First-principles data

Cs4As3Cl3 in Cm, -2% biaxial strain in the (001) plane by HSE06@PBE → calculated band gap 1.03 eV
indium gallium zinc oxide in R3m by PBE → volume 12.2 Å³ per atom
Sc₂AlN₃ in P3̄m1, P3m1 site ordering, fraction of unlike pairs = 17% by rev-vdW-DF2 (remark: doubtful: it includes the strain energy of another functional's geometry) → energy relative to the P-3m1 order with 33% unlike pairs 2.926 meV/atom
BaSrZnO3 in Imm2 by CHGNet 0.3.0 (machine-learned potential) (remark: without LO-TO splitting) → highest zone-center phonon 426 cm⁻¹
HfZrW₂Mo₂ in Imm2 by PBE → density of states within about 0.2 eV of the Fermi level 0.486 states/eV per atom
vanadium(IV) telluride, two-dimensional structure by MACE-MPA-0 (machine-learned potential) → mean in-plane Young's modulus of the sheet 44.16 N/m
Cd₇HgS₈ in Cm by Stillinger-Weber (force field) → shear modulus (Hill average) 39.23 GPa, Young's modulus (Hill average) 97.17 GPa
Ge₃Si₃N₈ in P6̄ by PBEsol → lattice constant a 7.864 Å, lattice constant c 3.006 Å, density 4.272 g/cm³, mean distance to the nearest neighbour 1.772 Å, shortest distance from Ge to its first shell of neighbours 1.833 Å, longest distance from Ge to its first shell of neighbours 1.866 Å
elemental sulfur in C2/m by PBE (remark: doubtful) → volume 19.9 Å³ per atom; vs measured: S (Fddd): volume = 25.32 Å³/atom (diffraction)
GeGa₂Te₄, two-dimensional structure by PW91 → calculated band gap 0.00 eV
Ta2NbC3 in P-3m1 by LDA → density of states within about 0.2 eV of the Fermi level 0.315 states/eV per atom
W₃MoSe₈ in Imm2 by PBE+D3(BJ) → lattice constant a 3.280 Å, lattice constant b 25.54 Å, lattice constant c 5.682 Å, density 8.924 g/cm³, mean distance to the nearest neighbour 2.533 Å, shortest distance from Se to its first shell of neighbours 2.530 Å
Sc₂InGa₃N₆ in Pm, +0.75% isotropic strain within the (010) plane by PET-OMat-S (machine-learned potential) → energy relative to the unstrained cell 1.534 meV/atom, mean in-plane stress, positive in tension 2.978 GPa
Sc₃GaO₆ in R3, P = 10 GPa by PBEsol → lattice constant a 5.196 Å, lattice constant c 14.26 Å, density 4.490 g/cm³, mean distance to the nearest neighbour 1.958 Å, shortest distance from O to its first shell of neighbours 1.887 Å, longest distance from O to its first shell of neighbours 2.247 Å
Sr₂TiCrO₆ in P4/mmm, -2.25% isotropic strain within the (001) plane by PBE → density of states within about 0.2 eV of the Fermi level 0.278 states/eV per atom, spin polarisation near the Fermi level 97.57 %, largest spin moment on one atom 1.838 μB, energy relative to the unstrained cell 13.65 meV/atom, mean in-plane stress, positive in tension -8.566 GPa
Mo₄Cr₂CN₅ in P3m1, -2.4% isotropic strain within the (0001) plane by PBEsol → volume 8.9 Å³ per atom
α-gallium mononitride, -1% uniaxial strain parallel to [11̄00] by PBE → volume 11.7 Å³ per atom; vs measured: unstrained GaN (P63mc): volume = 11.52 Å³/atom (diffraction)
WMoPdSi₃ in Amm2 by r2SCAN → density 9.245 g/cm³, mean distance to the nearest neighbour 2.565 Å, lattice constant a 4.519 Å, lattice constant b 4.521 Å, lattice constant c 8.273 Å, mean distance from the Pd site to its 10 nearest neighbours 2.685 Å
wurtzite copper monochloride in P6₃mc, +1% uniaxial strain parallel to [11̄00] by PET-OMat-S+D3(BJ) (machine-learned potential) → energy relative to the unstrained cell 0.137 meV/atom, uniaxial stress, positive in tension 0.242 GPa
cassiterite (tin(IV) oxide), -1.6% isotropic strain within the (001) plane by revTPSS → volume 12.1 Å³ per atom; vs measured: unstrained SnO2 (P42/mnm): volume = 11.92 Å³/atom (diffraction)
manganese monoselenide in F4̄3m, antiferromagnetic order between adjacent (111) planes by PBE → magnetic moment 0.00 μB per atom
Li₂TaSbO₆ in R3̄ by PBE → shear modulus (Hill average) 102.5 GPa, Young's modulus (Hill average) 249.6 GPa, elastic constant C11 271.1 GPa, elastic constant C12 57.43 GPa, elastic constant C13 99.52 GPa
beryllium dibromide in P3₁21 by PBE → lowest optical phonon at the zone centre (negative if imaginary) 30.43 cm⁻¹
K₂PbGeO₄ in C2 by r2SCAN → volume 17.6 Å³ per atom